Simulation summary

MgCoSi2O6 (C2/c) was studied in r2SCAN+U, where its net magnetic moment equals 0.00 μB per atom.
(AsCl3)(AsOCl3) (Cm) was studied in r2SCAN+rVV10, where its formation energy equals -0.83 eV per atom.
Tl2BaHgSe4 (I222) was studied in r2SCAN+rVV10, where its bulk modulus equals 39 GPa.
ScNiSi (P4/nmm) (treated as non-magnetic) was studied in r²SCAN, where its volume equals 15.4 Å³ per atom. In experiments on ScNiSi (Pnma), the volume is 14.81 Å³/atom (diffraction).